{"compound": "Au2Ag6Bi", "space_group": "Immm", "system": "at 3 GPa", "method": "r2SCAN", "remark": "doubtful: the k-mesh, or the interpolation on it, may be too coarse", "lattice parameter a [Å]": 3.063, "lattice constant b [Å]": 8.829, "lattice constant c [Å]": 12.16, "first-shell Bi bond distance (max.) [Å]": 3.063}
{"compound": "BaCe₄Y₄", "space_group": "I4/mmm, tetragonal", "method": "PBEsol", "lowest zone-center optical phonon frequency (negative if imaginary) [cm-1]": 57.14}
{"compound": "TiFe₂Si", "space_group": "Fm3̄m, cubic", "measured": "TiFe2Si (full Heusler L2_1, Fm-3m): band gap = 0.4 eV (film, 300 K, optical absorption)", "method": "HSE06", "calculated band-gap energy [eV]": 2.0}
{"compound": "Cr₃Co", "space_group": "Pm3̄n, cubic", "method": "r2SCAN", "calculated band-gap energy [eV]": 0.0}